Simulation summary

When FeNbO2Se2 in #10 (ferromagnetic configuration) is calculated with r2SCAN, the net spin moment is 0.72 μB per atom.
When TiV2NbO8 in #35 (+4.5% shear deformation between [001] and [100]) is calculated with r2SCAN+rVV10, the net spin moment is 0.25 μB per atom.
When AgNiHfF7 in Cmcm is calculated with PBE+U, the net spin moment is 0.20 μB per atom.
We ran LDA on CoCu in #65 and found that its net spin moment is 0.74 μB per atom.
We ran HSEsol on Cu2CoSnS4 in Fmm2 and found that its net spin moment is 0.00 μB per atom.
When W3FeB8 in #156 is calculated with PBE, the net spin moment is 0.11 μB per atom.
When LaTiAl2O6 in I-42m (at 1.5 GPa) is calculated with HSE06+D3(BJ)-ATM, the net spin moment is 0.10 μB per atom.
When SrCaFeTaO6 in #216 is calculated with r2SCAN, the net spin moment is 0.50 μB per atom.
We ran PBEsol on Co3Au in #221 (+4.5% uniaxial strain parallel to [111]) and found that its net spin moment is 1.33 μB per atom.
When L12 Pd3Fe is calculated with LDA (VWN), the net spin moment is 1.07 μB per atom. Experimentally, Pd3Fe (Pm-3m) has a saturation moment per atom of 1.1 μB (magnetic induction).
We ran PBE+U on Mn4CrGaO7 in #194 and found that its net spin moment is 0.00 μB per atom.
We ran PBE+U on AuVO2 in #40 and found that its net spin moment is 0.00 μB per atom.
We ran PBEsol on FeTiO3 in R3c (on the lattice of MnTiO3) and found that its net spin moment is 0.00 μB per atom.
When CrAs in P63/mmc is calculated with LDA, the net spin moment is 1.26 μB per atom. When CrAs (zincblende, F-43m) is measured, the saturation moment per atom is 1.5 μB (film, 300 K, epitaxial on GaAs(001), field in plane, SQUID magnetometry).
We ran PBE+U on pyrophanite (manganese titanate) (+2% uniaxial strain parallel to [0001]) and found that its net spin moment is 0.00 μB per atom.
We ran PBEsol on Fe4Pd in #166 and found that its net spin moment is 2.24 μB per atom.
We ran r2SCAN on α-cobalt sulfate (biaxial ε∥ = +1.2%, (100) plane) and found that its net spin moment is 0.50 μB per atom.
When NiCu in Fdd2 is calculated with PBE, the net spin moment is 0.10 μB per atom.
When Ba2HfMnO6 in #123 is calculated with r2SCAN, the net spin moment is 0.00 μB per atom.
We ran r2SCAN on a sheet of Mn2AsPS6 (+6% biaxial strain in its plane) and found that its net spin moment is 0.80 μB per atom.
When Fe3Co3Cd2C2 in P4mm is calculated with PBEsol, the net spin moment is 0.53 μB per atom.
We ran rVV10 on H2NiO2 in #12 and found that its net spin moment is 0.00 μB per atom.
We ran PBE on Mn4Te3Se in #166 (+1.5% uniaxial strain parallel to [0001]) and found that its net spin moment is 0.00 μB per atom.
We ran PBE on VWS4 in P-6m2 and found that its net spin moment is 0.13 μB per atom.